DFT results

TiNbNi₂Zn₂ (space group P3̄m1) (uniaxially strained by +2% along [11̄00]) was studied in PBEsol, where its frequency of the lowest Γ-point optical mode (negative values denote imaginary frequencies) equals 104.1 cm⁻¹. Within LDA, SiBr₄ (space group I4̄2m) (P = 4 GPa) is found to have a mean atomic volume of 25 Å^3/atom. Experimentally, SiBr4 (P21/c) at ambient pressure has a volume of 33.91 Å³/atom (147 K, diffraction). Ba₂Ag₂Al (space group Immm) (at the lattice parameters of Sr₂Ag₂Al) was studied in HSE12s, where its calculated bandgap energy equals 0.0 eV. W₂TiSi₂C₅ (space group R3m) (uniaxial [0001] strain of +3%, laterally clamped) was studied in MS1, where its DOS within ~0.2 eV of EF equals 0.333 states/eV per atom. ordered Cs₂PtSTe₀.₅Se₀.₅ (space group Cm) (P = 6 GPa) was studied in PBEsol (remark: doubtful), where its εs equals 10. ordered KAgCdSe₀.₅S₁.₅ (space group P1) was studied in PBEsol (remark: doubtful: the cell and its end members may not have kept one structure), where its enthalpy of mixing ΔH_mix from the P2/c end members KAgCdSe₂ and KAgCdS₂ equals 1.269 meV atom⁻¹. wurtzite GaAs (space group P6₃mc) (under biaxial strain of -1% in the (112̄0) plane) was studied in MS1, where its mean atomic volume equals 23 Å^3/atom. Measurements on unstrained GaAs (F-43m) find a volume of 22.59 Å³/atom (diffraction). Pt₂Al₃ (space group P3̄m1) was studied in r2SCAN, where its frequency of the lowest Γ-point optical mode (negative values denote imaginary frequencies) equals 112.5 cm⁻¹. Ir₈PdPt (space group P4/m) was studied in MACE-MPA-0 (machine-learned potential) (remark: without LO-TO splitting), where its ω_max(Γ) equals 189 cm⁻¹. Hf₃TiCN₃ (space group I4mm) was studied in PBEsol, where its electron-phonon resistivity at 300 K equals 18 uOhm cm. Within PBEsol, TiTa₂Nb₃ (space group P4/mmm) (uniaxial [110] strain of +3%, laterally clamped) is found to have a frequency of the lowest Γ-point optical mode (negative values denote imaginary frequencies) of 48.41 cm⁻¹. Within HSE06, SrLaO₄ (space group Cm) is found to have a frequency of the lowest Γ-point optical mode (negative values denote imaginary frequencies) of -237.8 cm⁻¹. Within vdW-DF2, Zn₄GeSe₅ (space group I4) is found to have a mean atomic volume of 24 Å^3/atom. Within PBEsol, W₃Si₂Ge₄ (space group C2) is found to have a Voigt–Reuss–Hill shear modulus of 121.0 GPa, a modulus of elasticity (Hill average) of 302.8 GPa, a largest normal-mode wavenumber at the simulation cell's Brillouin-zone center of 359.6 cm⁻¹, an enthalpy of mixing ΔH_mix from the P6222 end members WSi₂ and WGe₂ of 25.15 meV atom⁻¹, a ν_VRH of 0.251 and a vL (polycrystal) of 5.620 km/s. Within PET-OMAD-S (machine-learned potential), TaZrSi (space group Fmmm) is found to have a mean atomic volume of 17 Å^3/atom. Ca₄AsTe₂Cl (space group I4/mmm) (at the lattice parameters of Ca₄SbTe₂Cl) was studied in PBEsol (remark: without LO-TO splitting), where its ω_max(Γ) equals 207 cm⁻¹.